DFT results

Q: What does r2SCAN give for PbPtLi$_{2}$Sr (space group I4mm)?
A: The lowest zone-centre optic mode frequency (negative when imaginary) is 63.20 cm⁻¹.

Q: What does HSE06 give for VMgSi (space group P4/nmm) (4 GPa)?
A: The average volume per atom is 15 Å³ per atom.

Task: estimate the r2SCAN result for MnBaGe (space group P4/nmm) (-1% (100) biaxial strain) (remark: doubtful: this method may have relaxed the cell to another structure than the given one).
Answer: c 9.970 Å and calculated density 4.659 g cm⁻³
In the lab, unstrained MnBaGe (P4/nmm) shows a = 4.521, c = 7.906 Å (diffraction).

Task: estimate the MACE-MPA-0 (machine-learned potential) result for Nb3Fe3Ni3InGa2 (space group Imm2).
Answer: formation enthalpy -0.2 eV atom⁻¹

Task: estimate the HSE06 result for Ba3HfZrTiO9 (space group P3m1) (-1% biaxial strain in the (0001) plane).
Answer: average volume per atom 14 Å³ per atom

Q: What does PET-OMAD-S (machine-learned potential) give for SrRh2As2 (space group I4/mmm)?
A: The average volume per atom is 19 Å³ per atom.

Task: estimate the HSE06 result for Ge9C (space group R3m).
Answer: formation enthalpy 0.3 eV atom⁻¹

Q: What does PBEsol give for Sn$_{3}$AgBa (space group I4mm) (with the lattice vectors of BaCuSn$_{3}$)?
A: The calculated band gap E$_{g}$ is 0.0 eV.

Q: What does HSE06 give for Cu$_{3}$V (space group Pm$\bar{3}$m) (remark: without LO-TO splitting)?
A: The top zone-centre optical mode is 246 cm⁻¹.

Task: estimate the HSE06 result for SrCaTe2 (space group R-3m).
Answer: calculated band gap E$_{g}$ 2.4 eV

Task: estimate the HSE06 result for ZnRhMg (space group Amm2) (+1% (100) biaxial strain).
Answer: calculated band gap E$_{g}$ 0.0 eV

Q: What does MACE-MPA-0 (machine-learned potential) give for Na2SiS3 (space group Cmc21)?
A: The Hill shear modulus is 12.52 GPa, the Young's modulus (Voigt–Reuss–Hill average) is 32.97 GPa, the Hill-averaged Poisson ratio is 0.317, the longitudinal wave velocity of the polycrystalline aggregate is 4.929 km s⁻¹, the isotropic aggregate V$_{S}$ is 2.553 km s⁻¹ and the Debye temperature from elastic wave velocities is 292.8 K.

Task: estimate the HSE06 result for Ca4YScS6 (space group C2/m) (on the lattice of Ca4YScSe6).
Answer: calculated band gap E$_{g}$ 0.0 eV

Task: estimate the LDA result for SnO (space group Pmn2$_{1}$) (+2% (001) biaxial strain) (remark: doubtful: it relaxed to a cell whose proportions differ from the given one's by over 8%).
Answer: average volume per atom 17 Å³ per atom
In the lab, unstrained SnO (P4/nmm) shows a volume of 17.48 Å³/atom (diffraction).

Task: estimate the SevenNet-0 (machine-learned potential) result for Ruddlesden–Popper Cd$_{2}$Cs$_{3}$Cl$_{7}$.
Answer: average volume per atom 33 Å³ per atom

Task: estimate the PET-OMat-S (machine-learned potential) result for InAl$_{3}$P$_{2}$AsSb (space group P1).
Answer: average volume per atom 25 Å³ per atom